How well do first-principles methods describe Bi2WO6 (Pca21)?

### Density
| source | value | notes |
|---|---|---|
| expt. | 9.5 g/cm³ | - |
| DFT (PBEsol) | 9.44 g/cm³ | calculated |
| r2SCANh | 9.32 g/cm³ | calculated |
| r2SCAN+rVV10 | 9.59 g/cm³ | calculated |
| DFT (r2SCAN) | 9.28 g/cm³ | calculated |
| HSEsol | 9.55 g/cm³ | calculated |
| HSE06+D3 | 9.71 g/cm³ | calculated |

### Volume
| source | value | notes |
|---|---|---|
| expt. | 13.55 Å³/atom | diffraction |
| DFT (PBEsol) | 13.64 Å³/atom | calculated |
| vdW-DF-cx | 13.44 Å³/atom | calculated |
| r2SCAN+D3 | 13.54 Å³/atom | calculated |
| PBE0 | 14.1 Å³/atom | calculated |
| revTPSS | 13.61 Å³/atom | calculated |
| DFT (r2SCAN) | 13.87 Å³/atom | calculated |
| B3LYP | 14.92 Å³/atom | calculated |
| DFT-LDA | 13.04 Å³/atom | calculated |
| hybrid DFT (HSE06) | 14.1 Å³/atom | calculated |
| HSE06+D3 | 13.26 Å³/atom | calculated |
| SCAN | 13.74 Å³/atom | calculated |
| revPBE | 15.32 Å³/atom | calculated |
| BEEF-vdW | 14.9 Å³/atom | calculated |
| DFT (PBE) | 14.63 Å³/atom | calculated |

### Static dielectric constant
| source | value | notes |
|---|---|---|
| expt. | 60 | russellite, 298 K |
| DFT (r2SCAN) | 41.2 | calculated |
| DFT (PBEsol) | 39.7 | calculated |
| r2SCANh | 41.5 | calculated |

### Formation energy
| source | value | notes |
|---|---|---|
| expt. | -1441 kJ/mol, or -1.659 eV/atom | formation enthalpy, oxide-melt solution calorimetry |
| hybrid DFT (HSE06) | -1.646 eV/atom | calculated |
| BEEF-vdW | -1.727 eV/atom | calculated |
| DFT-LDA | -2.012 eV/atom | calculated |
| HSE06+D3 | -1.67 eV/atom | calculated |
| MS2 | -1.707 eV/atom | calculated |
| revPBE+D3 | -1.664 eV/atom | calculated |
| PBE+U | -1.894 eV/atom | calculated |
| DFT (PBEsol) | -1.767 eV/atom | calculated |
| r2SCANh | -1.804 eV/atom | calculated |
| B3LYP | -1.775 eV/atom | calculated |
| PBE0 | -1.661 eV/atom | calculated |
| vdW-DF2 | -1.976 eV/atom | calculated |
| DFT (PBE) | -1.703 eV/atom | calculated |
| DFT (r2SCAN) | -1.844 eV/atom | calculated |

### Polarization
| source | value | notes |
|---|---|---|
| expt. | 42 μC/cm² | spontaneous polarisation |
| DFT (r2SCAN) | 72.5 μC/cm² | calculated |

### Highest zone-center phonon (calculated without LO-TO splitting)
| source | value | notes |
|---|---|---|
| expt. | 816 cm⁻¹ | orthorhombic Aurivillius, powder, 300 K, Raman |
| DFT (r2SCAN) | 985 cm⁻¹ | calculated |
| DFT (PBEsol) | 963 cm⁻¹ | calculated |
| r2SCANh | 1007 cm⁻¹ | calculated |